First-principles data

* Ta2CuZn3 (space group P6_3/mmc), (10-13) surface plane: DFT (r2SCAN) surface energy per unit area 2.22 J/m2
* monoclinic HfO2 (space group P21/c): hybrid DFT (HSE06) calculated smallest valence-to-conduction band separation at the same k-point 5.77 eV [measured: smallest direct gap = 5.61 eV (monoclinic, powder, 300 K, diffuse reflectance)]
* LiCaTiTaO6 (space group P4_2/n): hybrid DFT (HSE06) calculated Eg 4.03 eV
* VPS3 (space group C2/m), temperature: 300: Boltzmann equation in r²SCAN+rVV10 average relative linewidth ⟨Γ/ω⟩ at room temperature from the r2SCAN phonon Boltzmann equation 0.43 %, ratio of coherence conductivity κc to total lattice thermal conductivity κL at room temperature (BTE with the r2SCAN functional) 0.66 %
* HfSnO4 (space group P21/c), (10-1) surface: DFT (r2SCAN) surface energy per unit area 1.59 J/m2
* BeGeN2 (space group P-42c), temperature: 300: Boltzmann equation in PET-MAD, on a structure that the potential relaxed and DFT didn't average phonon thermal conductivity at room temperature from Boltzmann transport with an ML potential 72.71 W/mK, BTE-calculated κ_latt in the direction of easiest heat flow at room temperature (ML interatomic potential) 82.13 W/mK, smallest principal value of the MLIP-based BTE lattice thermal conductivity tensor at room temperature 68.00 W/mK, anisotropy factor κ_lat(max)/κ_lat(min) at room temperature from the BTE with MLIP force constants 1.21, average isotopically pure lattice thermal conductivity at room temperature (BTE, machine-learning potential) 92.47 W/mK, mean relative phonon linewidth at room temperature (BTE, machine-learning potential) 0.22 %
* CsCuO2 (space group R-3): r²SCAN+U atomic volume 20.2 Å^3/atom [measured: CsCuO2 (Cmcm): volume = 21.59 Å³/atom (diffraction)]
* HgI2 (space group P6_3/mmc): DFT (r2SCAN) calculated Kane energy parameter of the lowest vertical band-to-band transition 0.31 eV, calculated absorption onset relative to the band gap 0.16 eV
* YBi7Ti6O24 (space group P1): DFT (r2SCAN) calculated Eg 2.63 eV
* Ge2Si2IBr (space group P3m1), (10-11) surface plane: r²SCAN+rVV10 (remark: may be polar) surface energy per unit area 0.66 J/m2
* PtSnO4 (space group P2/c), (110) surface: DFT (r2SCAN) surface energy per unit area 1.42 J/m2
* Rb8In27Sb19 (space group R3), temperature: 150: Boltzmann equation in r²SCAN+rVV10 Tr(κL)/3 at 150 K from DFT (r2SCAN) and the Boltzmann transport equation 0.73 W/mK, lowest principal lattice thermal conductivity at 150 K from the phonon Boltzmann equation with r2SCAN force constants 0.71 W/mK, ratio of maximum to minimum directional lattice thermal conductivity at 150 K from the Boltzmann transport equation with the r2SCAN functional 1.07, average relative linewidth ⟨Γ/ω⟩ at 150 K from the r2SCAN phonon Boltzmann equation 1.88 %, ratio of coherence conductivity κc to total lattice thermal conductivity κL at 150 K (BTE with the r2SCAN functional) 16.98 %
* MgBeS2 (space group Pna2_1), (100) surface plane: DFT (r2SCAN) surface energy per unit area 0.58 J/m2
* Pb6ZrO8 (space group P21/c): Meep, on r²SCAN with the gap of HSE06 extinction ratio of the wire-grid polariser at a wavelength of 248 nm 43.6 dB, wire-grid transmittance T at λ = 248 nm 42 %
* delafossite CuAlO2 (space group R-3m): DFT (r2SCAN) fully quasi-harmonic mean linear thermal expansivity at room temperature computed with r2SCAN 6.6 ×10⁻⁶ K⁻¹, fraction of the positive contribution to thermal expansion canceled by modes with negative Grüneisen parameters at room temperature (r2SCAN) 0.00 %, phonon thermal conductivity divided by linear expansion coefficient at room temperature from r2SCAN 9.51 MW/m [measured: linear thermal expansion coefficient = 11.2 10⁻⁶/K (delafossite, along a, 298 to 1273 K)]
* HfTiN2 (space group I4_1/amd): DFT (r2SCAN) ρ 9.91 g/cm^3, formation energy ΔEcp relative to the most competing phases 40 meV/atom, cohesion energy 7.07 eV per atom, D(EF) 0.38 per eV per atom
* ThNi2Si2 (space group I4/mmm): DFT (r2SCAN) modulus of rigidity (G) 82 GPa, elastic modulus (E) 210 GPa
* Co6Ni8CuGa (space group I4/mmm): DFT (r2SCAN) total magnetic moment per atom 1.02 Bohr magnetons per atom
* Pb2Se11 (space group P2_12_12): hybrid DFT (HSE06) calculated smallest valence-to-conduction band separation at the same k-point 1.76 eV, calculated E_gap with SO coupling 1.64 eV
* V2Mn5Co2Al3 (space group I-4m2), double counting: fixed, bands: r2scan, kelvin: 600: r²SCAN+DMFT at 600 K with a fixed double counting relative change in ρ at one-tenth of the assumed scattering rate 25 %, thermoelectric power factor S²σ of the paramagnetic phase at 600 K from DMFT 2.9 μW/(cm K²), κe(600 K) from paramagnetic DMFT 5.2 W/mK
* Be2NbN3 (space group Cc): DFT (r2SCAN) ρ 4.39 g/cm^3, cohesion energy 5.86 eV per atom
* Au4Sb3 (space group R-3m): rev-vdW-DF2 ΔEf -0.01 eV per atom
* Ag3Sn4SiP6 (space group I-42m), temperature: 900, bands: hse06, carriers: electrons, doping: 19: strained cells' levels (r²SCAN, without spin-orbit coupling) electron deformation potential 1.0 eV
* Mn3Sb (space group I4/mmm): DFT (r2SCAN) calculated Eg 0.00 eV